Computed values

Task: estimate the r²SCAN result for the (150) HfNiB2 surface (Cmcm) (no spin).
Answer: work function φ 4.30 eV

Task: estimate the r²SCAN result for interstitial hydrogen in LuNiSi2 (Cmcm).
Answer: binding energy of a single interstitial H atom -0.37 eV, change in cell volume induced by one extra hydrogen atom 0.4 Å3 and net cell magnetic moment change ΔM for one added H atom 0.00 μ_B

Q: What does r²SCAN, against HSE06's band edges give for lithium on the magnesium site in ordered Mg0.75Zn0.25O (Cm)?
A: The acceptor transition level of the dopant relative to the valence-band maximum is 0.39 eV and the deepest defect transition level, from the nearer of the VBM and CBM is 0.39 eV.

Q: What does HSE give for magnesium antimonate (MgSb2O6) (P4_2/mnm)?
A: The theoretical VBM–CBM gap is 3.20 eV.
In experiments on it, the optical gap is 4.3 eV (powder, optical).

Q: What does r²SCAN give for TiMo (Pm-3m)?
A: The density is 7.62 g/cm^3, the ΔE vs. competing phases is 115 meV atom⁻¹, the E_coh is 5.16 eV per atom and the density of states at the Fermi energy is 1.81 per eV per atom.

Task: estimate the HSE result for chalcopyrite BeSnAs2.
Answer: theoretical direct gap E_g^dir 1.51 eV

Q: What does HSEsol give for Mg8Zn3GaSe12 (Cm)?
A: The theoretical VBM–CBM gap is 1.05 eV.

Task: estimate the r²SCAN+rVV10 result for Cd4(BH4)Br7 (P3m1).
Answer: theoretical VBM–CBM gap 3.68 eV

Task: estimate the r²SCAN result for Sc2CoSi2 (C2/m) (remark: the magnetic order is undecided).
Answer: net magnetic moment μ 0.09 μ_B/atom

Q: What does r²SCAN, with faces that a learned potential relaxed and DFT didn't give for LiMg2AlTeSe2S (R-3m)?
A: The formation energy of a 5 nm nanoparticle from MLIP-relaxed slabs (no DFT relaxation) is -1.164 eV per atom.

Q: What does r²SCAN give for Cd5In2Sn5O18 (P21/m)?
A: The net magnetic moment μ is 0.00 μ_B/atom.

Task: estimate the r²SCAN+U+rVV10 result for CuGa2Ge4O12 (C2) (remark: the magnetic order is undecided).
Answer: max. atomic moment 0.69 μ_B, net magnetization 0.05 T and min(E_non-FM) − E_FM 0.0 meV per magnetic atom